Computed values

r2SCAN+rVV10 run on Cs3ErY2Te6 in C2/m finished: m*h,b = 0.38 m0, a-axis hole effective mass = 0.38 m0, out-of-plane hole effective mass (⊥ ab) = 2.8 m0
DFT-HSE06 run on GdBrCl2 in C2/m finished: theoretical energy band gap = 5.29 eV
DFT-r2SCAN run on LuTiO3Br in C2/m finished: ⟨V_Bader⟩(Lu) = 12.7 Å3, ⟨V_Bader⟩(Ti) = 7.0 Å3, ⟨V_Bader⟩(O) = 13.6 Å3, ⟨V_Bader⟩(Br) = 30.7 Å3
DFT-r2SCAN run on V6RuGe in Pm-3 finished: dNN(V–V) = 2.34 Å, nearest-neighbour V–Ru distance = 2.64 Å, nearest-neighbour V–Ge distance = 2.65 Å
DFT-r2SCAN run on Rh4CuGa3 in Pmmm finished: volume per atom = 13.3 Å³ per atom
r2SCAN+rVV10 run on C18H10Ca2CuO14 in P-1 finished: μ0M = 0.026 T
DFT-r2SCAN run on La7Rh3 in P6_3mc finished: La 5d PDOS per atom integrated over occupied states = 2.2, barycentre of the filled part of the La 5d band referenced to the Fermi energy = -1.55 eV, La 4f PDOS per atom integrated over occupied states = 0.2, barycentre of the filled part of the La 4f band referenced to the Fermi energy = -1.67 eV, Rh 4d PDOS per atom integrated over occupied states = 8.3, barycentre of the filled part of the Rh 4d band referenced to the Fermi energy = -2.58 eV
r2SCAN+rVV10 run on Ag2TcBr6 in R-3 finished: nearest-neighbour Tc–Br distance = 2.52 Å, nearest-neighbour Ag–Br distance = 2.75 Å
r2SCAN+rVV10 run on C16H12NiO12 in P-1 finished: volume per atom = 8.9 Å³ per atom [measured: volume = 9.52 Å³/atom (298 K, diffraction)]
DFT-r2SCAN run on Sc4Bi2PSe in P2/m finished: formation enthalpy = -1.27 eV atom⁻¹
DFT-r2SCAN run on Zr2AuIn in I4/mmm finished: ε1 at 633 nm = 0.21, absorptive part ε2 of the complex permittivity for 633 nm light = 11
r2SCAN+rVV10 run on K2LiVAs2 in Ibam finished: nearest-neighbour V–As distance = 2.50 Å, nearest-neighbour Li–As distance = 2.69 Å, nearest-neighbour K–Li distance = 3.34 Å
r2SCAN+rVV10 run on Tl6SI2Cl2 in C2/m finished: average partial charge on thallium by Bader partitioning = 0.59 e, average partial charge on sulfur by Bader partitioning = -0.99 e, average partial charge on iodine by Bader partitioning = -0.56 e, average partial charge on chlorine by Bader partitioning = -0.70 e
DFT-r2SCAN run on U2Tc3Si5 in P4/mnc finished: U 6d PDOS per atom integrated over occupied states = 3.0, barycentre of the filled part of the U 6d band referenced to the Fermi energy = -3.25 eV, U 5f PDOS per atom integrated over occupied states = 2.9, barycentre of the filled part of the U 5f band referenced to the Fermi energy = -0.73 eV, Tc 4d PDOS per atom integrated over occupied states = 6.3, barycentre of the filled part of the Tc 4d band referenced to the Fermi energy = -2.61 eV
r2SCAN+rVV10 run on C9H12CuN2O7 in P-1 finished: energy separation to the next valence band of the same spin = 0.00 eV, depth of the opposite-spin valence-band top below the VBM = 0.04 eV
DFT-r2SCAN run on chalcopyrite BeSnN2, 119Sn Mössbauer resonance finished: Sn isomer shift relative to CaSnO3 or SnO2 = 1.05 mm/s, tin quadrupole splitting Δ = -0.17 mm/s, EFG tensor eigenvalue Vzz for Sn = 2.07 ×10²¹ V/m², EFG asymmetry parameter η at the Sn site = 0.00